Simulation summary

DFT (r2SCAN) run on chalcopyrite ZnGeP2 finished: a-axis lattice thermal conductivity at room temperature (r2SCAN, phonon BTE) = 41.46 W/m-K, lattice contribution to the thermal conductivity along b at room temperature (Boltzmann transport, r2SCAN meta-GGA) = 41.46 W/m-K, phonon thermal conductivity along the c axis at room temperature from r2SCAN Boltzmann transport calculations = 41.46 W/m-K, phonon mean free path at which the normalized cumulative κL reaches 0.5 (BTE with r2SCAN, T = 300 K) = 502.1 nm, lattice contribution to the thermal conductivity at room temperature (directional average, single isotope per element, r2SCAN + BTE) = 45.06 W/m-K, fractional four-phonon contribution to the inverse lifetime of heat-carrying phonons at room temperature from Boltzmann transport theory at the r2SCAN level = 8.4 %; vs experimental value: thermal conductivity = 35 W/(m K) (in the basal plane, 300 K), thermal conductivity = 36 W/(m K) (chalcopyrite, single crystal, along c)
DFT (r2SCAN) run on SrCd2O3 (space group Cmcm) finished: a-axis lattice thermal conductivity at room temperature (r2SCAN, phonon BTE) = 3.59 W/m-K, lattice contribution to the thermal conductivity along b at room temperature (Boltzmann transport, r2SCAN meta-GGA) = 3.98 W/m-K, phonon thermal conductivity along the c axis at room temperature from r2SCAN Boltzmann transport calculations = 8.36 W/m-K, phonon mean free path at which the normalized cumulative κL reaches 0.5 (BTE with r2SCAN, T = 300 K) = 29.9 nm, lattice contribution to the thermal conductivity at room temperature (directional average, single isotope per element, r2SCAN + BTE) = 5.34 W/m-K, fractional four-phonon contribution to the inverse lifetime of heat-carrying phonons at room temperature from Boltzmann transport theory at the r2SCAN level = 13.9 %